{"compound": "WVC", "space_group": "Pna21", "method": "PET-OMat-S (machine-learned potential)", "volume per atom [Å³/atom]": 11.8}
{"compound": "Ba2ZrSnO6", "space_group": "No. 123", "method": "HSE06@PBE", "calculated electronic band gap [eV]": 5.19, "experiment": "BaZr0.5Sn0.5O3 (alloy, Pm-3m): band gap = 4.2 eV (UV-vis diffuse reflectance at room temperature)"}
{"compound": "RuZrTiN3", "space_group": "No. 156", "method": "PET-OMat-S (machine-learned potential)", "volume per atom [Å³/atom]": 10.5}
{"compound": "In3AlO6", "space_group": "R3", "system": "-1.6% biaxial strain in the (0001) plane", "method": "GGA-PBEsol", "effective mass of electrons [m_e]": 0.21}
{"compound": "Sr2BiTaO6", "space_group": "I4/m", "method": "r²SCAN", "calculated direct band gap [eV]": 2.916}
{"compound": "spinel AlV2O4", "space_group": "No. 227", "system": "started as Fd-3m", "method": "LDA", "remark": "doubtful", "volume per atom [Å³/atom]": 9.2, "experiment": "volume = 9.82 Å³/atom (diffraction)"}
{"compound": "BiSbTe3", "system": "two-dimensional crystal", "method": "GGA-PBEsol", "effective mass of electrons [m_e]": 0.09}
{"compound": "Na2SrSnO4", "space_group": "No. 187", "system": "+1.6% uniaxial strain along [0001], other dimensions held", "method": "GLLB-SC", "effective mass of electrons [m_e]": 0.65}
{"compound": "TiPtS4", "space_group": "No. 10", "method": "PET-MAD-S 1.6+D3(BJ) (machine-learned potential)", "formation enthalpy [eV/atom]": -0.99}
{"compound": "Na5Cl4Br", "space_group": "No. 166", "method": "GGA-PBE", "volume per atom [Å³/atom]": 24.3}
{"compound": "Ga5AlP6", "space_group": "P3m1", "system": "-1% uniaxial strain along [1-100]", "method": "GGA-PBE", "mean ε_trans [%]": 0.213}
{"compound": "rutile MgF2", "space_group": "No. 136", "system": "+2% biaxial strain in the (001) plane, other dimensions held", "method": "HSE06@PBE", "calculated electronic band gap [eV]": 8.88, "experiment": "unstrained MgF2 (P42/mnm): band gap = 12.0 eV"}
{"compound": "wurtzite HgTe", "space_group": "P63mc", "system": "started as wurtzite", "method": "optB88-vdW", "calculated electronic band gap [eV]": 0.00, "experiment": "HgTe (phase not stated): band gap = 0.0 eV (zero-gap material)"}
{"compound": "villiaumite (NaF)", "method": "PET-OMAD-S (machine-learned potential)", "remark": "without LO-TO splitting", "maximum zone-center phonon frequency (no LO-TO splitting) [cm-1]": 237, "experiment": "highest zone-centre phonon = 250.5 cm⁻¹"}
{"compound": "SnCd3Se2Te2", "space_group": "P4mm", "system": "+1.6% uniaxial strain along [110]", "method": "rev-vdW-DF2", "mean density of states in a window of roughly ±0.2 eV centred on E_F [states/eV per atom]": 0.263, "strain-induced change in total energy [meV/atom]": 1.479, "longitudinal stress in uniaxial tension (+) or compression (−) [GPa]": 1.238}
{"compound": "NiCd4", "space_group": "No. 139", "method": "r²SCAN", "lowest ω_opt(Γ) (< 0 if imaginary) [cm-1]": 49.08}
{"compound": "GeSi2O6", "space_group": "No. 21", "method": "GGA-PBE", "volume per atom [Å³/atom]": 14.9}
{"compound": "BaSrHf2O6", "space_group": "No. 123", "system": "+2% uniaxial strain along [110]", "method": "r²SCAN", "remark": "doubtful", "hole effective mass (harmonic mean over directions) [m_e]": 1.278}
{"compound": "Ba2SnPbO6", "space_group": "No. 123", "method": "r²SCAN", "remark": "doubtful: it includes the strain energy of another functional's geometry", "formation enthalpy [eV/atom]": -2.22}
{"compound": "GdYbAl2O6", "space_group": "No. 164", "method": "MACE-MPA-0 (machine-learned potential)", "lowest ω_opt(Γ) (< 0 if imaginary) [cm-1]": 66.49}
{"compound": "PtSnNb2Se8", "space_group": "No. 156", "system": "on the lattice of PtSnV2Se8", "method": "LDA", "mean density of states in a window of roughly ±0.4 eV centred on E_F [states/eV per atom]": 0.407}
{"compound": "HfZr2TiN4", "space_group": "No. 25", "method": "GGA-PBE", "unit-cell parameter a [Å]": 3.130, "lattice parameter b [Å]": 5.399, "cell length c [Å]": 5.413, "ρ_calc [g/cm^3]": 8.439, "average nearest-neighbour interatomic distance [Å]": 2.230, "minimum distance from Ti to its nearest neighbors [Å]": 2.207}
{"compound": "trigonal Y2O2S", "method": "LDA", "effective mass of electrons [m_e]": 0.67}
{"compound": "InSc2AlN4", "space_group": "No. 115", "system": "+1.5% biaxial strain in the (001) plane, other dimensions held", "method": "r²SCAN", "calculated electronic band gap [eV]": 2.07}